Li8SeS3 in Pm-3m by AM05 → calculated minimum direct energy gap 3.096 eV
TaVNb2O10 in #1, biaxial ε_∥ = -4.5%, (010) plane by PBE → calculated minimum direct energy gap 1.598 eV
SnGeSi4O12 in #5, biaxial ε_∥ = -0.8%, (001) plane by PBEsol → calculated minimum direct energy gap 3.761 eV
Ga4PAs3 in Amm2, -1.5% biaxial strain in the (001) plane by PBE0@PBE → calculated minimum direct energy gap 2.334 eV; vs measured: Ga4PAs3 (alloy, F-43m): band gap = 1.72 eV (film, photoluminescence)
ordered GeS0.5Se0.25Te0.25 in #6, -1% strain applied along the [100] axis by r2SCAN → calculated minimum direct energy gap 0.814 eV
In2GaPAs2 in Imm2 by MS2 → calculated minimum direct energy gap 0.415 eV
tin dioxide in #5 by HSE06@PBE → calculated minimum direct energy gap 3.854 eV; vs measured: SnO2 (rutile, P42/mnm): band gap = 3.8 eV (powder, UV-vis-NIR diffuse reflectance)
BaSrZrSnO6 in #216, biaxial ε_∥ = +2.4%, (001) plane by r2SCAN → calculated minimum direct energy gap 4.702 eV
cubic sodium tungstate by r2SCAN → calculated minimum direct energy gap 5.591 eV
CuCNSe in #160 by B3LYP → calculated minimum direct energy gap 3.686 eV
ordered Hf0.25Ti0.75O2 in #71, biaxial ε_∥ = +2.25%, (001) plane by HSE06 → calculated minimum direct energy gap 3.599 eV
lead sulfide in #194 by GW (G0W0@LDA) → calculated minimum direct energy gap 2.135 eV; vs measured: PbS (rocksalt, Fm-3m): smallest direct gap = 0.41 eV (300 K)